We ran DFT (PBE) on CdMnTi2O6 in R-3 (R-3 configuration, 0% heteroatomic pairs) (remark: not the ground state) and found that its magnetization M is 0.50 μB per atom.

We ran DFT (PBE) on Mg2Zn3S5 in R3m (+1.5% biaxial strain in the (0001) plane) and found that its effective mass of electrons is 0.20 m₀.

When In4Ga3PAs6 in R3m (under uniaxial strain of -0.5% in the [0001] direction) is calculated with DFT (PBEsol), the ΔE vs. the undeformed cell is 0.206 meV/atom and the uniaxial stress (+ tensile, − compressive) is -0.521 GPa.

We ran SevenNet-l3i5 (machine-learned potential) on β-silicon nitride ((0001) biaxial strain, ε_∥ = +3.6%, ε_⊥ = 0) and found that its ΔE vs. the undeformed cell is 45.52 meV/atom and its average in-plane stress (tensile positive) is 17.85 GPa.

As measured, Rh (fcc, Fm-3m) at ambient pressure has a = 3.805 Å and a density of 12.4 g/cm³ (298 K). When rhodium (pressure: 3 GPa) is calculated with DFT (PBEsol), the length of lattice vector a is 3.767 angstrom, the crystal density is 12.79 g/cm^3, the mean nearest-neighbour distance is 2.664 angstrom, the shortest Rh–neighbor distance in the first coordination shell is 2.664 angstrom, the maximum first-shell Rh–neighbour separation r_max is 2.664 angstrom and the ΔV/V is -0.987 %.

We ran PET-MAD-S 1.6 (machine-learned potential) on Cs2PbSnCl6 in P4/mmm and found that its bulk modulus B is 24 GPa.

We ran DFT (PBEsol) on SiGe5N8 in Pm (+0.75% (001) biaxial strain) and found that its effective mass of electrons is 0.29 m₀.

When Fe2Co4CdSi in R-3m is calculated with PET-OMat-S (machine-learned potential), the min. optical phonon freq. at Γ (imag. as negative) is 128.0 1/cm.

When gallium phosphide in R-3m is calculated with GFN1-xTB (tight binding), the relative energy vs. the sphalerite-type polymorph is 150.8 meV/atom.

We ran DFT (PBE) on Au4N3Cl3 in C2 (remark: without LO-TO splitting) and found that its highest Γ-point phonon frequency is 576 1/cm.

When Ti3Nb2Al3 in P6_3/mcm is calculated with DFT (PBE) (remark: doubtful: it includes the strain energy of another functional's geometry), the formation energy from the elements is -0.23 eV per atom.

When a 2D form of molybdenum trioxide (in-plane uniaxial ε = +1%, ⊥ shortest lattice translation) is calculated with HSE03, the computed E_gap is 3.09 eV.

Experimentally, AgBr (phase not stated) has a smallest direct gap of 4.44 eV (4.2 K, exciton peak plus binding energy, optical absorption). When rock-salt AgBr in Fm-3m is calculated with GW (G₀W₀@PBE), the computed lowest direct bandgap is 3.691 eV.

When Cd3Hg4S4Se3 in R3m is calculated with SevenNet-l3i5+D3(BJ) (machine-learned potential), the formation energy from the elements is -0.37 eV per atom.

We ran DFT (PBEsol) on Mn3CuZn4 in Cmmm (+1.2% shear strain between [010] and [001]) and found that its magnetization M is 1.03 μB per atom.

In experiments on MoSSe (P3m1), the highest zone-centre phonon is 442 cm⁻¹ (film, 1 layer, 10 K, Raman). We ran GFN1-xTB (tight binding) on MoSSe in P-6m2 (+1.5% biaxial strain in the (0001) plane, other dimensions held) (remark: doubtful: it relaxed to a cell whose proportions differ from the given one's by over 8%; without LO-TO splitting) and found that its highest Γ-point phonon frequency is 381 1/cm.

We ran DFT (PBE) on Co3Pt2Ni3 in P4mm and found that its atomic volume is 12.2 Å^3/atom.

When SnGe5N8 in R-3m is calculated with DFT-LDA, the computed E_gap is 1.53 eV.

When Si3Sb4 in P63/m is calculated with vdW-DF-cx (remark: doubtful: it includes the strain energy of another functional's geometry), the formation energy from the elements is 0.44 eV per atom.

When a 2D form of CdHgBr4 (in-plane uniaxial ε = +3.2%, ⊥ shortest lattice translation) is calculated with DFT (PBE), the length of lattice vector a is 4.042 angstrom, the lattice parameter b is 7.340 angstrom, the mean nearest-neighbour distance is 2.816 angstrom, the thickness d from the bottommost to the topmost atom is 3.138 angstrom, the shortest Br–neighbor distance in the first coordination shell is 2.802 angstrom and the maximum first-shell Br–neighbour separation r_max is 2.975 angstrom.

We ran RPBE on BaSrGe2S6 in P-6m2 (remark: doubtful: it includes the strain energy of another functional's geometry) and found that its formation energy from the elements is -0.91 eV per atom.

In the lab, unstrained CaMnBi2 (P4/nmm) shows an ordered moment of 3.73 μB (for Mn, 10 K, neutron powder diffraction). We ran DFT (PBE) on CaMnBi2 in P4/nmm (sheared by +1.5% between the [110] and [001] axes) (remark: not the ground state) and found that its mean density of states in a window of roughly ±0.2 eV centred on E_F is 0.650 states/eV per atom, its spin polarization near E_F is -14.25 %, its max. atomic spin moment m_s is 3.546 μ_B, its ΔE vs. the undeformed cell is 0.210 meV/atom and its shearing stress is 0.250 GPa.

We ran DFT (PBE) on Mn4SSeTe2 in R3m and found that its magnetization M is 2.46 μB per atom.

We ran rigid-ion Morse (force field) on BaCaTi2O6 in R3m (remark: doubtful; without LO-TO splitting) and found that its highest Γ-point phonon frequency is 848 1/cm.